crystal, symmetry, system, theory, result, experiment
In4P3As, Amm2, +4.5% shear strain between [100] and [001], GGA-PBE, energy difference ΔE with respect to the unstrained lattice 6.621 meV per atom; shear stress 1.724 GPa, -
MoIrO5, "Amm2, No. 38", +0.8% biaxial strain in the (001) plane, GGA-PBE, theoretical energy band gap 0.00 eV, -
ZrC, "F-43m, No. 216", on the lattice of SnC, GGA-PBEsol, VRH shear modulus G 34.10 GPa; VRH Young's modulus 95.40 GPa; second-order elastic constant C11 182.6 GPa; second-order elastic constant C12 144.6 GPa; second-order elastic constant C44 50.45 GPa, "unstrained ZrC (Fm-3m): shear modulus = 162 GPa; unstrained ZrC (cubic, Fm-3m): Young's modulus = 410 GPa"
Ni3SrSi4O12, "C2, No. 5", -, r²SCAN, net magnetization 0.30 μB per atom, -